DFT results

According to hybrid DFT (HSE06), In4LaCa (space group Imm2, no. 44) has a mean atomic volume of 28 A^3/atom. According to DFT (r2SCAN), A15 AuV3 has a mean atomic volume of 14 A^3/atom. In experiments on AuV3 (Pm-3m), the volume is 15.57 Å³/atom (diffraction). According to r2SCAN+D3(BJ)-ATM, CuAgBa2Te2F2 (space group P-4m2, no. 115) has a mean atomic volume of 24 A^3/atom. At the PET-OMAD-S (machine-learned potential) level, AlGaZnSe3Te (space group P1, no. 1) shows a mean atomic volume of 25 A^3/atom. According to DFT (r2SCAN), Sc2S (space group P-3m1) has a mean atomic volume of 21 A^3/atom. At the DFT (PBEsol) level, InNb2Hf2 (space group I4/mmm, no. 139) shows a mean atomic volume of 20 A^3/atom. According to r2SCAN+SOC, In2ZnTi2Zr (space group I4/mmm, no. 139) has a mean atomic volume of 19 A^3/atom. At the DFT (PBEsol) level, CaGeIn4O8 (space group R3m, no. 160) shows a mean atomic volume of 14 A^3/atom. According to DFT (r2SCAN), SrCaSeTe (space group R3m, no. 160) has a mean atomic volume of 32 A^3/atom. At the DFT (LDA) level, KAgBiCl6 (space group C2) shows a mean atomic volume of 28 A^3/atom. According to TM, CaSb2HfO6 (space group R3) has a mean atomic volume of 16 A^3/atom. At the MACE-MPA-0 (machine-learned potential) level, BiY6O12 (space group R-3, no. 148) ([0001] axis strained uniaxially by -2.4%) shows a mean atomic volume of 14 A^3/atom. At the EAM (force field) level, AgMo3 (space group P2/m, no. 10) shows a mean atomic volume of 16 A^3/atom. According to OFR2, ZnPt2Hf (space group P4/mmm, no. 123) has a mean atomic volume of 16 A^3/atom. At the DFT (LDA) level, SiTe (space group Cmc2_1, no. 36) shows a mean atomic volume of 26 A^3/atom. At the DFT (PBEsol) level, NbTaK2O6 (space group Imm2, no. 44) ((010) in-plane biaxial strain of -1%) shows a mean atomic volume of 13 A^3/atom. According to SG4, Au4Nb3TaLa2 (space group C222, no. 21) has a mean atomic volume of 21 A^3/atom. At the DFT (r2SCAN) level, Mo5FeGe2 (space group P-4m2, no. 115) shows a mean atomic volume of 15 A^3/atom. At the PET-OMat-S (machine-learned potential) level, AuPt2Cd3 (space group P4/mmm, no. 123) shows a mean atomic volume of 18 A^3/atom. According to DFT (r2SCAN), TlHF2 (space group R-3m) (-1% uniaxial strain along [0001]) has a mean atomic volume of 19 A^3/atom. According to r2SCAN-L, AuMoV2 (space group P4/nmm, no. 129) has a mean atomic volume of 15 A^3/atom. According to PET-MAD-S 1.6 (machine-learned potential), Ta2W4Mo (space group R-3m) (+1.6% uniaxial strain along [0001]) has a mean atomic volume of 17 A^3/atom. At the PET-OMAD-S (machine-learned potential) level, Al2InScN4 (space group R-3m, no. 166) ((0001) in-plane biaxial strain of -1.2%) shows a mean atomic volume of 10 A^3/atom. At the hybrid DFT (HSE06) level, Sn2Cd2As2PSb (space group C2, no. 5) shows a mean atomic volume of 29 A^3/atom.